First-principles data

cubic GeTe [Fm-3m] | DFT-PBEsol | volume: 25.6 Å³ per atom [experimental value: volume 26.81 Å³/atom (diffraction)]
HfTiZnIn [P4mm] | r2SCAN+SOC | volume: 18.3 Å³ per atom
YAg2Al [Fm-3m] | DFT-HSE06 | calculated band gap: 0.00 eV
Hg3As2I2 [#12], at p = 3 GPa | vdW-DF2 | volume: 33.0 Å³ per atom
MgZnTiSnO6 [#146] | DFT-r2SCAN | volume: 10.9 Å³ per atom
Ba2SrWO6 [#225], with the lattice vectors of Ba2CaWO6 | DFT-r2SCAN | lowest optical phonon at the zone centre (negative if imaginary): -156.8 cm⁻¹ | mean electronic relative permittivity: 4.174 | long-wavelength refractive index (mean over directions): 2.043 | birefringence (extraordinary less ordinary index): 0.000
In4AlSb5 [#44] | DFT-PBEsol | bulk modulus: 45 GPa
La3Zn2Sn2 [#71] | MS2 (remark: doubtful: it includes the strain energy of another functional's geometry) | energy of formation: -0.68 eV per atom
Sc3Ir2Ni [Cmmm] | MACE-MPA-0 (machine-learned potential) | volume: 16.6 Å³ per atom
Sc3ZnC [P63/m] | revTPSS | calculated band gap: 0.00 eV
Li2MgZnSb2 [#115] | DFT-PBEsol | bulk modulus: 43 GPa
CrCu2Pd [#123] | DFT-r2SCAN | net moment: 1.05 μB per atom
In2Te [#166], at p = 2 GPa | HISS+SOC | calculated band gap: 0.00 eV
Pb4STe3 [#12] | DFT-r2SCAN | calculated band gap: 1.00 eV
Ga3Al2Sb5 [#44] | GLLB-SC | calculated smallest direct gap: 1.061 eV [experimental value: Al0.4Ga0.6Sb (alloy, F-43m): band gap 1.16 eV (300 K, cast ingot, p-type 8.6e17 to 2.8e18 cm-3, optical)]
Y6WO12 [#148], +3% (11-20) biaxial strain, out-of-plane dimension fixed | mBJ | calculated band gap: 4.11 eV